Compound, measured, Method, Rigidity modulus μ of the isotropic aggregate [GPa], Aggregate Young's modulus [GPa], Polycrystalline Poisson's ratio ν, Second-order elastic constant C11 [GPa], Second-order elastic constant C12 [GPa], Second-order elastic constant C13 [GPa]
scheelite calcium tungstate, "shear modulus = 37.18 GPa (tetragonal, 295 K, Hill average of single-crystal elastic constants), Young's modulus = 96 GPa, Poisson's ratio = 0.29, C11 = 143 GPa (single crystal, 293 K), C12 = 55.4 GPa (single crystal, 293 K), C13 = 56.17 GPa (300 K, ultrasound velocities)", optB86b-vdW, 35.8, 93.8, 0.310, 148, 66.4, 46.8